First-principles data

Pb5S2Se3 (I4/mmm) / PET-MAD-S 1.6 (machine-learned potential) / volume 28.4 Å³/atom
CuSi2 (Fm-3m) / DFT-r2SCAN / volume 14.7 Å³/atom
CaO, uniaxial [110] strain of +3% / DFT-PBEsol / volume 13.8 Å³/atom; vs experiment: unstrained CaO (Fm-3m): volume = 13.91 Å³/atom (diffraction)
CoPdPt2Ni4Ge2Si2 (I4mm) / mBEEF / volume 12.4 Å³/atom